DFT results

Formula; Space group; System; Theory; Remark; Result; lab value
HfZrO4; P21/c; (001) surface, 8.1 Å film; HSE06@PBE; -; electron affinity χ 2.48 eV; -
orthorhombic O8Sn3Ti; C222, #21; neutral point defect F_i, 36-atom cell; r2SCAN meta-GGA; -; "net magnetic moment of the simulation cell (spin only) 1 μ_B; largest on-site spin moment 0.658 μ_B"; -
tetragonal europium iron arsenide; I4/mmm, #139; (1 0 1)-oriented surface, 7.4 Å film; PET-OMat-S (machine-learned potential); -; surface formation energy 1.08 J m⁻²; -
tetragonal BaO6SrZr2; I-42m, #121; (1 0 0)-oriented surface, 8.8 Å film; rigid-ion Morse (force field); -; surface formation energy 1.95 J m⁻²; -
BaZrO3; I4/mcm; Sc substituting for Zr, 1 in 6; HSE06 hybrid DFT; -; "calculated largest energy gap near the Fermi level 4.108 eV; calculated occupied-unoccupied gap 0.000 eV; largest on-site spin moment 0.100 μ_B"; undoped BaZrO3 (Pm-3m): band gap = 5.1 eV (powder, UV-vis diffuse reflectance)
2H-tantalum disulfide; -; two-dimensional (2D) nanosheet, 3 layers; vdW-DF-cx; -; work function Φ 6.12 eV; TaS2 (P63/mmc): work function = 5.6 eV
hexagonal C2SiTi; P6_3mc, #186; (11-20)-oriented surface, 6.3 Å film; PET-OMat-S (machine-learned potential); -; surface formation energy 1.68 J m⁻²; -
α-SnSe; Pnma; sheet, 2 layers; DFT-LDA; -; calculated band gap E_g 0.75 eV; SnSe (alpha phase, Pnma): band gap = 1.4 eV (few layers, film, 6 layers, 4.2 K, scanning tunneling spectroscopy)
rock-salt magnesium selenide; Fm-3m, #225; -; DFT (PBEsol); -; m_e* 0.28 m₀; -
monoclinic GeSi3; Cc, #9; -; DFT (PBE); -; "crystallographic density D_x 3.396 g/cm^3; mean nearest-neighbor separation 2.367 Å; cell length a 9.519 Å; cell length b 6.747 Å; unit cell dimension c 6.742 Å; cell angle beta (conventional cell) 134.9 deg"; -
tetragonal indium; I4/mmm, #139; -; DFT (PBEsol); -; "density of states within about 0.2 eV of the Fermi energy 0.442 states/eV per atom; Fermi-surface average of v_F 15.16 10⁵ m/s"; -
monoclinic S3SeSn2; Pm, #6; two-dimensional (2D) nanosheet, 2 layers; PBE+D3(BJ); -; m_e* 0.36 m₀; -
pyrargyrite silver thioantimonite; -; point defect Bi_Sb, 1 in 4; SevenNet-l3i5+D3(BJ) (machine-learned potential); -; energy of substitution -0.15 eV; -
beta-nickel diarsenide; -; (1 0 0)-oriented surface, 11.7 Å film; DFT (PBEsol); -; work function Φ 4.78 eV; -
EuGe2-type calcium disilicide; -; neutral point defect Va_Ca, 27-atom cell; DFT (PBEsol); -; density of states within about 0.4 eV of the Fermi energy 0.249 states/eV per atom; -
monoclinic AlAuC2N4; C2/m, #12; neutral point defect Al_i, 24-atom cell, from the pure elements; revPBE; doubtful: it includes the strain energy of another functional's geometry; defect formation energy 2.18 eV; -
orthorhombic MoN3WZr; Cmc2_1, #36; -; r2SCAN meta-GGA; -; cell volume per atom 10.8 Å3/atom; -
Li; Fm-3m; -; DFT-LDA; -; cell volume per atom 19.2 Å3/atom; volume = 21.35 Å³/atom (diffraction)
TaC; -; (001) film, about 11 Å thick, with V for the outermost Ta; DFT (PBEsol); -; work function Φ 4.45 eV; -
epsilon-indium(III) sulfide; -; (0001)-oriented surface, 8.7 Å film; HSE06@PBE; -; ionization energy 7.44 eV; -
monoclinic AlGaN4ScY; P2/m, #10; -; PET-OMAD-S (machine-learned potential); -; E_form -1.16 eV atom⁻¹; -
orthorhombic Al3Hf4; Cmmm, #65; point defect Zn_Al, 1 in 12; DFT (PBE); -; density of states within about 0.4 eV of the Fermi energy 0.488 states/eV per atom; -
MgZnO2; Pm; neutral Mg vacancy (site 3 of 3), 24-atom cell; r2SCAN meta-GGA; -; "average outward movement of the atoms coordinating the defect site 0.224 Å; maximum host-atom displacement 0.256 Å"; -
SiGe; P3m1; (11-20) surface, 4.0 Å film, hydrogen-capped; DFT (PBE); -; calculated band gap E_g 2.07 eV; Si0.5Ge0.5 (alloy, amorphous): optical gap = 1.45 eV (film, hydrogenated a-Si,Ge:H, about 50 at.% Ge, glow discharge, Tauc plot)